Formula	Symmetry	Case	Method	Remark	Result	observed
Zr₂AlN	R3m, #160	keeping the Zr₂GaN lattice	DFT-r2SCAN	-	resistivity from phonons at 300 K (in the basal plane) 20.53 μΩ cm; resistivity from phonons at 300 K (along c) 47.82 μΩ cm; electron-phonon coupling constant λ 0.382; electrons' mean free path at 300 K 6.725 nm	-
Al₃PAs₂	I-4m2, #119	biaxially strained by +1.6% in the (110) plane, cell otherwise fixed	PBEsol0	-	calculated band gap 2.72 eV	-
Ti₂Sn	P6₃/mmc, #194	-	HISS	-	volume 17.7 Å³/atom	volume 17.81 Å³/atom (diffraction)
HgN2	C2/m	-	DFT-PBEsol	doubtful: two programs disagree under PBEsol	volume 25.6 Å³/atom	-
CaAuIn2	Cmcm	-	DFT-r2SCAN	-	volume 23.6 Å³/atom	volume 23.29 Å³/atom (diffraction)
LaLuTa2O8	C2	-	SevenNet-l3i5 (machine-learned potential)	-	bulk modulus 141 GPa	-
CuTaO₃	R-3c, #167	-	DFT-PBEsol	-	energy of formation -2.06 eV/atom	-
MgLu₂TiO₆	R-3, #148	-	DFT-PBEsol	-	elastic constant C13 47.27 GPa; elastic constant C33 175.7 GPa; elastic constant C44 66.85 GPa; Poisson's ratio (Hill average) 0.244; longitudinal speed of sound in a polycrystal 5.456 km/s; transverse speed of sound in a polycrystal 3.175 km/s	-
In₆P₃SbAs₂	Cm, #8	-	DFT-r2SCAN	-	density 5.187 g/cm³; mean distance to the nearest neighbour 2.597 Å; lattice constant a 15.95 Å; lattice constant b 4.290 Å; lattice constant c 10.24 Å; β of the conventional cell 105.8 °	-
MgInI₂Cl	P4/mmm, #123	-	TPSSh	-	volume 33.0 Å³/atom	-
Rb₂K₂AuICl₂	P2/m, #10	-	DFT-HSE06	doubtful: it includes the strain energy of another functional's geometry	energy of mixing from Rb4AuICl2 and K4AuICl2 in the P2/m structure 7.679 meV/atom	-
In2S3	C2/c	-	PET-OMat-S+D3(BJ) (machine-learned potential)	-	energy of formation -0.60 eV/atom	In2S3 (SOL-A): formation enthalpy -85 kcal/mol (298 K)
TiCuB	Cmcm	-2.25% biaxial strain in the (001) plane	MACE-MPA-0 (machine-learned potential)	-	lowest optical phonon at the zone centre (negative if imaginary) 146.9 cm⁻¹	-
Ba₂PtSe	R-3m, #166	-	DFT-PBEsol	-	static permittivity 17.2	-
Sn₂AlTaO₆	R-3, #148	-	DFT-PBEsol	-	elastic Debye temperature 425.2 K	-
BeTa	Cmcm, #63	keeping the BeZr lattice	DFT-r2SCAN	-	phonon-limited resistivity at 300 K 67.7 μΩ cm	-
InGaAl₂Sb₄	Pmm2, #25	-	PET-MAD-S 1.6 (machine-learned potential)	without LO-TO splitting	top optical phonon 314 cm-1	-
ZrTaFe₂	P4/mmm, #123	-	DFT-PBEsol	doubtful	spin polarisation near the Fermi level 61.58 %	-
In4B2As3Sb3	P3m1	-	DFT-r2SCAN	-	mean distance to the nearest neighbour 2.472 Å; lattice constant a 4.198 Å; lattice constant c 21.02 Å; mean distance from the In site to its 4 nearest neighbours 2.704 Å	-
NbMoAs2	Imm2	-	DFT-HSE06	-	volume 16.5 Å³/atom	-
HfCuSi2	P4/nmm	+1.2% biaxial strain in the (001) plane	DFT-r2SCAN	-	strain normal to the (001) plane -1.215 %	-
Li₂TeBr₆	P-31m, #162	-	optB88-vdW	-	bulk modulus 18 GPa	-
Na2BaSnCl6	R3	on the lattice of Na2SrSnCl6	B3LYP+SOC	-	lowest optical phonon at the zone centre (negative if imaginary) 62.68 cm⁻¹	-
TaWN₂	P31m, #157	-	HISS	-	calculated band gap 0.00 eV	-
BaLuCu₂Ge₂	P-3m1, #164	-	OFR2	-	density of states within about 0.2 eV of the Fermi level 0.421 states/eV per atom	-
ScInSe2	P63/mmc	-1% biaxial strain in the (0001) plane	DFT-r2SCAN	-	volume 25.0 Å³/atom	-
V2WMo	Fm-3m	-	PET-MAD-S 1.6 (machine-learned potential)	-	volume 14.6 Å³/atom	-
TiSi2-type TiGe₂	-	biaxially strained by +1% in the (001) plane, cell otherwise fixed	HSE03	-	lowest optical phonon at the zone centre (negative if imaginary) 89.22 cm⁻¹	-
K4Na2PBi	P-6m2	-	DFT-PBEsol	-	shear modulus (Hill average) 9.24 GPa; Young's modulus (Hill average) 23.20 GPa; elastic constant C11 30.23 GPa; elastic constant C12 12.20 GPa; elastic constant C13 7.22 GPa; elastic constant C33 28.93 GPa	-
TiPt₂S₃Se₃	P3m1, #156	(0001) plane strained biaxially by -1.5%	rVV10	-	energy relative to the unstrained cell 4.389 meV/atom; mean in-plane stress, positive in tension -2.217 GPa	-
ZnNb2B6	P6/mmm	-	DFT (LDA)	-	energy of formation -0.41 eV/atom	-
PdNiGe	P4/nmm, #129	-	BEEF-vdW	-	volume 14.1 Å³/atom	-